Q: What does r²SCAN give for cubic Pb3ZnSe4 [Pm-3m, No. 221]?
A: The theoretical density is 7.658 g/cm3, the average nearest-neighbor distance ⟨dNN⟩ is 3.007 Å, the unit cell dimension a is 6.013 Å, the mean bond length at the Pb site for 6-fold coordination is 3.007 Å and the mean bond length at the Zn site for 6-fold coordination is 3.007 Å.

Q: What does PBEsol+SOC give for monoclinic RuLa2LiO6 [C2/m, No. 12] (remark: not the ground state; doubtful: the moment doesn't fit the electron count, so bands are partly filled on this k-mesh)?
A: The largest local spin magnetic moment μ_spin is 1.877 Bohr magnetons and the max. abs. orbital moment on a single atom is 0.024 Bohr magnetons.
As measured, RuLa2LiO6 (P21/c) has an ordered moment of 2.2 μB (for Ru, give or take 0.2, by neutron diffraction).